Computed values

- marcasite-type RuAs2 (Pnnm), -0.75% uniaxial strain along [010]: DFT-r2SCAN (remark: without LO-TO splitting) ω$_{max}$(Γ) 306 cm-1
- wurtzite SiGe (P63mc): MACE-MPA-0 (machine-learned potential) (remark: without LO-TO splitting) ω$_{max}$(Γ) 320 cm-1 [measured: Si0.5Ge0.5 (diamond-type random alloy, Fd-3m): highest zone-centre phonon 490 cm⁻¹ (film, 300 K, Raman scattering)]
- LiInO2 (I41/amd), -1.2% biaxial strain in the (001) plane: PBE+D3 (remark: without LO-TO splitting) ω$_{max}$(Γ) 560 cm-1
- rhombohedral Cd$_2$SSe (R3m), ε$_{biax}$ = +0.5% in the (0001) plane: SevenNet-0+D3(BJ) (machine-learned potential) (remark: without LO-TO splitting) ω$_{max}$(Γ) 255 cm-1
- orthorhombic Ti$_3$PtPd$_2$Ge$_3$ (Amm2): MACE-MPA-0 (machine-learned potential) (remark: without LO-TO splitting) ω$_{max}$(Γ) 241 cm-1
- orthorhombic GeSi$_5$ (Imm2), +1% strain applied along the [001] axis: GFN1-xTB (tight binding) (remark: without LO-TO splitting) ω$_{max}$(Γ) 437 cm-1
- monoclinic MnNbSi$_2$ (P2$_1$): MACE-MPA-0 (machine-learned potential) (remark: without LO-TO splitting) ω$_{max}$(Γ) 400 cm-1
- wurtzite AlAs (P63mc), on the lattice of GaAs: GFN1-xTB (tight binding) (remark: without LO-TO splitting) ω$_{max}$(Γ) 293 cm-1 [measured: unstrained AlAs (zinc blende, F-43m): highest zone-centre phonon 363 cm⁻¹ (Raman)]
- monoclinic Ga$_2$B$_2$AsSb$_3$ (Pm): MACE-MPA-0 (machine-learned potential) (remark: without LO-TO splitting) ω$_{max}$(Γ) 443 cm-1
- tetragonal In$_2$AgSn (P4/mmm): PET-OMat-S (machine-learned potential) (remark: without LO-TO splitting) ω$_{max}$(Γ) 97 cm-1
- hexagonal FeNbS$_2$Se$_2$ (P$\bar{6}$m2): rVV10 (remark: without LO-TO splitting) ω$_{max}$(Γ) 379 cm-1
- monoclinic HfTi$_2$TaN$_4$ (P2/m): PET-OMat-S (machine-learned potential) (remark: without LO-TO splitting) ω$_{max}$(Γ) 548 cm-1
- 1T-TiSe$_2$, ε$_{biax}$ = -0.8% in the (0001) plane: PBE+D3(BJ) (remark: without LO-TO splitting) ω$_{max}$(Γ) 318 cm-1
- Be4Se3S (P-43m), -2% biaxial strain in the (111) plane: PET-OMat-S (machine-learned potential) (remark: without LO-TO splitting) ω$_{max}$(Γ) 632 cm-1
- wurtzite MgO, ε$_{biax}$ = -1.5% in the (11$\bar{2}$0) plane: DFT-PBEsol (remark: without LO-TO splitting) ω$_{max}$(Γ) 544 cm-1 [measured: unstrained MgO (rocksalt, Fm-3m): highest zone-centre phonon 396 cm⁻¹ (single crystal, 300 K, infrared spectroscopic ellipsometry)]
- orthorhombic HfWTiO$_6$ (Imm2): MACE-MPA-0 (machine-learned potential) (remark: without LO-TO splitting) ω$_{max}$(Γ) 620 cm-1